Nb6WIr [Amm2], Sn substituting for Nb (site 1 of 4), 1 in 24 | PBEsol | average DOS within approximately ±0.4 eV of the Fermi level: 0.667 states/eV per atom
Cd₄SeSTe₂ [#82] | HSE06 | theoretical density: 5.461 g/cm3 | mean nearest-neighbour distance: 2.649 Å | lattice parameter a: 6.289 Å | lattice constant c: 12.55 Å | mean interatomic distance between selenium and its 4 nearest neighbouring atoms: 2.671 Å | mean interatomic distance between sulfur and its 4 nearest neighbouring atoms: 2.573 Å
Cu$_{4}$AgCo (110) [P4mm, #99], thickness t = 7.3 Å | r2SCAN | computed E$_{g}$: 0.00 eV
Cu$_{2}$MgSr [P6$_{3}$/mmc, #194], neutral point defect Cu$_\text{Mg}$, vs. pure elements, 32 atoms/cell | r2SCAN | E$_{f}$: 0.14 eV
AlZnAgSc (110) [F-43m, #216], thickness t = 9.1 Å | SevenNet-0 (machine-learned potential) | surface energy: 1.00 J/m2
IrNb$_{3}$ [Pm-3n, #223], point defect Lu$_\text{Ir}$, 6.25% Lu doping | MS0 | average DOS within approximately ±0.4 eV of the Fermi level: 0.697 states/eV per atom
MnFe2Ni9 [Cmmm] | LDA | average DOS within approximately ±0.4 eV of the Fermi level: 0.894 states/eV per atom | near-E$_{F}$ spin polarization: -30.35 % | maximum local spin moment: 3.245 μ_B
MgNi2 [Fd-3m], Co substituting for Ni, 1 in 16 | r2SCAN (remark: doubtful) | total magnetic moment per cell: 5.445 μ_B
TaTiGe (001) [I4/mmm, #139], thickness t = 21.2 Å | LDA | average DOS within approximately ±0.2 eV of the Fermi level: 0.718 states/eV per atom
Ca2HgBr6 [C2/m] | r²SCAN+D3(BJ)-ATM | computed smallest direct gap: 2.600 eV
Sr$_{5}$As$_{3}$ [P6$_{3}$/mcm, #193], point defect Zr$_\text{Sr}$ (14-fold site), 1 out of 30 | SOGGA | average DOS within approximately ±0.4 eV of the Fermi level: 0.388 states/eV per atom
GaLa$_{3}$O [R-3m, #166], point defect S$_\text{O}$, 1 out of 7 | LDA | average DOS within approximately ±0.4 eV of the Fermi level: 0.631 states/eV per atom
L12 Ru$_{3}$Nb | optB88-vdW | average DOS within approximately ±0.4 eV of the Fermi level: 1.116 states/eV per atom
GaIn$_{4}$As$_{5}$ (11-20) [R3m, #160], thickness t = 4.2 Å | PBEsol | ionization energy: 5.15 eV
K2MnGeF6 [R-3], (10-10) surface, 7.0 Å film | r2SCAN | ionization energy: 4.77 eV
TiBaF$_{6}$, (11-20) surface slab, ~7 Å thick, outermost F replaced by Cl | PBEsol | electron affinity (EA): 5.23 eV
CuTi$_{6}$Te$_{2}$, (10-10) surface slab, thickness ≈ 12 Å, indices referred to the ordered cell, V substituted for the outermost Ti | PBEsol | mean nearest-neighbour distance: 2.601 Å | thickness between the outermost atoms: 10.45 Å | nearest-neighbor distance between a substituted site and the rest of the film: 2.533 Å
Sn5Ge5Si6 [P1], neutral Ge vacancy (site 2 of 5), 32-atom cell, from the pure elements | PBEsol+D3(BJ) (remark: doubtful: it includes the strain energy of another functional's geometry) | E$_{f}$: 1.01 eV
In$_{2}$Al$_{4}$N$_{5}$As [P1, #1] | WC (remark: doubtful: it includes the strain energy of another functional's geometry) | mixing energy relative to In$_{6}$N$_{5}$As and Al$_{6}$N$_{5}$As in the P31m structure: 21.27 meV/atom
Ag2Cu7 [C2/m] | HSE06 (remark: doubtful: it includes the strain energy of another functional's geometry) | E$_{f}$: 0.06 eV per atom
Ir$_{3}$TiO$_{8}$ [R-3, #148], point defect N$_\text{O}$ (next to 3 Ir), 1 out of 16 | r2SCAN | lattice parameter a: 6.960 Å | lattice constant c: 8.386 Å | doped-site bond distance d$_{avg}$, averaged over the 3 nearest neighbours: 1.926 Å | volume change per atom: 0.074 %
Y2Ag2Mg2Ga [Cm] | r2SCAN | mean interatomic distance between gallium and its 5 nearest neighbouring atoms: 2.774 Å | mean interatomic distance between magnesium and its 5 nearest neighbouring atoms: 2.844 Å
Bi$_{2}$AgPd$_{9}$ [P4/mmm, #123], point defect Au$_\text{Pd}$ (site 2 of 4), 1 out of 18 | MS-B86bl (remark: doubtful: it includes the strain energy of another functional's geometry) | ΔE$_{sub}$: 0.23 eV
Ga$_{2}$Pt$_{2}$ScCa [P-3m1, #164] | HSE06 (remark: doubtful: it includes the strain energy of another functional's geometry) | E$_{f}$: -1.08 eV per atom
In5P3Sb2 [C2], (100) surface, 14.5 Å film | r²SCAN+D3(BJ) (remark: doubtful: it includes the strain energy of another functional's geometry) | surface energy: 0.91 J/m2
ZnS [Cm], Ru substituting for Zn (site 3 of 5), 1 in 15 | r2SCAN (remark: doubtful: a missing or small moment may come from starting with too little spin, or none) | total magnetic moment per cell: 2 μ_B | maximum local spin moment: 1.306 μ_B
MAX-phase GaTi$_{2}$N, point defect W$_\text{Ti}$, 1 out of 16 | vdW-DF-cx (remark: doubtful: it includes the strain energy of another functional's geometry) | ΔE$_{sub}$: 2.24 eV
GaPd$_{2}$Sc [Fm-3m, #225] | r2SCAN | lattice parameter a: 6.337 Å | theoretical density: 8.550 g/cm3 | mean nearest-neighbour distance: 2.744 Å | minimum nearest-neighbour distance: 2.744 Å [measured: a = 6.331 Å (polycrystal, Guinier powder XRD)]
Sn$_{3}$Ni$_{2}$RhSc$_{3}$ [P-62m, #189] | HSE06 | average DOS within approximately ±0.2 eV of the Fermi level: 0.292 states/eV per atom
Ta$_{2}$NbV$_{2}$C$_{5}$ [R-3m, #166], neutral vanadium-on-Ta antisite defect, vs. pure elements, 40 atoms/cell | MACE-MPA-0 (machine-learned potential) | E$_{f}$: 0.17 eV
InZnPd$_{2}$ [P4/mmm, #123], neutral point defect V$_\text{Zn}$, 32-atom host supercell | HSE06 | average DOS within approximately ±0.4 eV of the Fermi level: 0.310 states/eV per atom
Ni$_{2}$Pt$_{2}$W (100) [C2/m, #12], thickness t = 9.0 Å | SevenNet-0 (machine-learned potential) | surface energy: 2.59 J/m2